As measured, WO3 (P21/c) has a band gap of 2.8 eV (n-type). At the DFT-PBEsol level, WO3 (P4/nmm) (+1.5% uniaxial strain along [001]) shows a computed bandgap energy of 0.5 eV.
According to DFT-PBE, TaPb2LaO6 (C2/m, no. 12) (+3% biaxial strain parallel to (001), zero out-of-plane strain) has a computed bandgap energy of 2.0 eV.
At the HSE03 level, B3 MgS shows a computed bandgap energy of 4.3 eV.
Experimentally, unstrained W0.5Mo0.5S2 (alloy, P63/mmc) has a band gap of 1.4 eV (photoluminescence at ambient conditions). At the GFN1-xTB (tight binding) level, ordered W0.5Mo0.5S2 (P-6m2, no. 187) (+2.4% biaxial strain parallel to (0001), zero out-of-plane strain) (remark: doubtful: it relaxed to a cell whose proportions differ from the given one's by over 8%) shows a computed bandgap energy of 0.5 eV.
At the SCAN level, ordered Hg0.5Zn0.5S (Cm, no. 8) (+3% axial strain in the [010] direction) shows a computed bandgap energy of 0.8 eV.
According to HSE06@PBE, ZrSiC2 (P63mc, no. 186) has a computed bandgap energy of 1.6 eV.
According to r2SCAN+rVV10, CuCrTe2 (P-4m2) (+2% uniaxial strain along [100]) has a computed bandgap energy of 0.0 eV.
At the HSE06@PBE level, ordered CdS0.5Se0.5 (P3m1, no. 156) shows a computed bandgap energy of 1.5 eV.
According to GW (G0W0 from PBE), rocksalt LiH has a computed bandgap energy of 4.8 eV.
As measured, ScN (Fm-3m) has a band gap of 1.2 eV (rock salt, ARPES). At the DFT-HSE06 level, rock-salt ScN (Fm-3m) shows a computed bandgap energy of 0.9 eV.
At the GW (G0W0 from PBE) level, Li4InVO6 (Cm) (+1% biaxial strain in the (001) plane) shows a computed bandgap energy of 5.2 eV.
According to HSE06@PBE, ordered In0.5Al0.5P0.5Sb0.5 (Pmm2, no. 25) (+2.25% axial strain in the [100] direction) has a computed bandgap energy of 1.0 eV.
As measured, MnPSe3 (rhombohedral van der Waals layered, R-3) at ambient pressure has a band gap of 2.27 eV (optical absorption). At the DFT-HSE06 level, MnPSe3 (R-3) (at 2 GPa) shows a computed bandgap energy of 2.0 eV.
At the DFT-PBE level, a sheet of Sb2Se2Te (strained +1.5% along both in-plane axes) shows a computed bandgap energy of 0.5 eV.
At the B3LYP level, InAlSiGeO7 (P1, no. 1) (in the unit cell of ScInSiGeO7) shows a computed bandgap energy of 4.1 eV.
As measured, unstrained KTa0.5Nb0.5O3 (alloy) has a band gap of 3.6 eV. According to DFT-PBE, ordered KTa0.5Nb0.5O3 (Pm, no. 6) (-4.5% biaxial strain parallel to (001)) has a computed bandgap energy of 1.8 eV.